Calculated properties

1. orthorhombic Cd4Hg2SeSTe4 [No. 21], +1% biaxial strain parallel to (001): PET-OMat-S+D3(BJ) (machine-learned potential) cell volume per atom 32.3 A^3/atom
2. tetragonal Ti2Ag5 [No. 139], -0.75% uniaxial strain parallel to [100]: PBEsol cell volume per atom 16.5 A^3/atom
3. rhombohedral SiSb2Te4 [No. 166], R-3m-ordered, unlike-pair fraction 40%: rev-vdW-DF2 cell volume per atom 30.3 A^3/atom
4. cubic cesium silver bismuth bromide: PBEsol+D3(BJ) cell volume per atom 33.7 A^3/atom
5. SrMoS3 [Pm-3m]: HSE06 cell volume per atom 21.1 A^3/atom
6. cubic CO2 (carbon dioxide) [No. 205], under 1 GPa pressure: rVV10 cell volume per atom 13.0 A^3/atom [experimental value: CO2 (Pa-3) at ambient pressure: volume = 14.82 Å³/atom (150 K, diffraction)]
7. tetragonal LaPtPb2Si [No. 107]: optB88-vdW cell volume per atom 25.9 A^3/atom
8. tetragonal YCr2Si2 [No. 139], -1% biaxial strain parallel to (001): PBEsol cell volume per atom 15.5 A^3/atom
9. tetragonal Fe2B (diiron boride) [No. 140], parallel magnetic moments: LDA cell volume per atom 8.2 A^3/atom [experimental value: Fe2B (I4/mcm): volume = 9.24 Å³/atom (diffraction)]
10. Na2IrF6 [P-31m]: r2SCAN cell volume per atom 13.2 A^3/atom
11. Cr3Al4 [I4/mmm]: PET-OMat-S (machine-learned potential) cell volume per atom 13.6 A^3/atom
12. rhombohedral MgCd4SeTe4 [No. 160]: PBEsol cell volume per atom 32.9 A^3/atom
13. tetragonal MgAg2SnS4 [No. 121]: PET-OMAD-S (machine-learned potential) cell volume per atom 23.2 A^3/atom
14. Mg2Hg4SSe5 [P3m1]: r2SCAN cell volume per atom 27.9 A^3/atom
15. LuF3 [Pm-3m], +1.2% uniaxial strain along [001]: PBEsol cell volume per atom 19.6 A^3/atom
16. W3Mo5 [Imm2]: PET-OMAD-S (machine-learned potential) cell volume per atom 15.5 A^3/atom
17. Al3BN3Sb [Amm2]: PBEsol cell volume per atom 13.1 A^3/atom
18. Zr3Co2In3 [P-62m]: r2SCAN cell volume per atom 18.8 A^3/atom
19. InAl5P3Sb3 [P3m1]: PBEsol cell volume per atom 25.4 A^3/atom
20. BaAl2TiO6 [R-3], R-3 order with 67% unlike pairs: HSE06 cell volume per atom 13.4 A^3/atom
21. monoclinic FePtCuNi2 [No. 6], Pm-ordered, unlike-pair fraction 47%: PBEsol cell volume per atom 12.0 A^3/atom
22. monoclinic Sn3Si2GeN8 [No. 8]: r2SCAN cell volume per atom 11.0 A^3/atom
23. orthorhombic NiGe [Pnma], -1.5% uniaxial strain along [001]: PBEsol cell volume per atom 13.0 A^3/atom [experimental value: unstrained NiGe (Pnma): volume = 13.40 Å³/atom (diffraction)]
24. Al4TeSe5 [C2]: r2SCAN cell volume per atom 21.6 A^3/atom
25. Ti2NbN3 [Immm], -2% biaxial strain in the (010) plane: PET-MAD-S 1.6 (machine-learned potential) cell volume per atom 9.6 A^3/atom
26. orthorhombic NiMo5 [No. 65]: r2SCAN cell volume per atom 15.0 A^3/atom
27. In4NSb3 [R3m]: HSE06 cell volume per atom 29.9 A^3/atom
28. triclinic SrMoW5S8 [No. 1], under 15 GPa pressure: PBEsol cell volume per atom 16.1 A^3/atom
29. In3Sb2As [I4/mmm]: r2SCAN cell volume per atom 26.6 A^3/atom
30. orthorhombic CS2 (carbon disulfide) [No. 62]: PET-MAD-S 1.6+D3(BJ) (machine-learned potential) cell volume per atom 25.4 A^3/atom
31. 27H-SiC [P3m1], +1% uniaxial strain along [11-20]: r2SCAN cell volume per atom 10.4 A^3/atom [experimental value: unstrained SiC (24-layer polytype, R3m): volume = 10.37 Å³/atom (diffraction)]
32. tetragonal SrGdF5 [No. 123]: r2SCAN cell volume per atom 13.4 A^3/atom